HSE06 gives BaSe2S (space group P-42_1m, tetragonal) (-3% uniaxial strain along [100]) a c of 4.379 Å, a calculated density of 4.869 g/cc, a mean distance to the closest neighbouring atom of 2.494 Å, a minimum first-shell distance around S of 2.227 Å, a longest S–neighbour distance in the first coordination sphere of 2.227 Å and an average Poisson strain of 1.150 %.
PBEsol gives BaO2 (space group Cmcm) a c of 5.164 Å, a calculated density of 4.706 g/cc, a mean distance to the closest neighbouring atom of 1.853 Å, a minimum first-shell distance around O of 1.475 Å and a longest O–neighbour distance in the first coordination sphere of 1.475 Å. In experiments on BaO2 (tetragonal, I4/mmm), the density is 5.43 g/cm³.
r2SCAN predicts that hexagonal Al4SiC4 (+2.25% uniaxial strain along [11-20]) has a c of 21.64 Å, a calculated density of 2.992 g/cc, a mean distance to the closest neighbouring atom of 1.937 Å, a minimum first-shell distance around Al of 1.909 Å and an average Poisson strain of -0.441 %. As measured, unstrained Al4SiC4 (hexagonal, P63mc) has a density of 3.03 g/cm³. As measured, unstrained Al4SiC4 (hexagonal, P63mc) has a = 3.281, c = 21.67 Å (XRD).
r2SCAN predicts that NbWSiC3 (space group P3m1) (+0.8% biaxial strain in the (10-10) plane) has a c of 8.538 Å, a calculated density of 7.526 g/cc, a mean distance to the closest neighbouring atom of 1.983 Å, a minimum first-shell distance around Nb of 2.058 Å, a longest Nb–neighbour distance in the first coordination sphere of 2.107 Å and a lattice strain Δd/d0 of the (10-10) planes of -0.555 %.
r2SCAN predicts that AgCuGa4 (space group P4/mmm, tetragonal) (remark: doubtful) has a c of 6.337 Å.
r2SCAN predicts that InFeNAs (space group R3m, rhombohedral) has a c of 45.60 Å.
HSE06 gives ZnPbF6 (space group R-3, rhombohedral) (+2% uniaxial strain along [1-100]) a c of 14.09 Å, a calculated density of 5.211 g/cc, a mean distance to the closest neighbouring atom of 2.035 Å, a minimum first-shell distance around Pb of 2.063 Å, a longest Pb–neighbour distance in the first coordination sphere of 2.065 Å and an average Poisson strain of -0.070 %. Measurements on unstrained ZnPbF6 (R-3) find a = 5.21, c = 14.15 Å (diffraction).
r2SCAN+rVV10 gives MgAu2F8 (space group C2/m, monoclinic) (remark: doubtful) a c of 5.320 Å.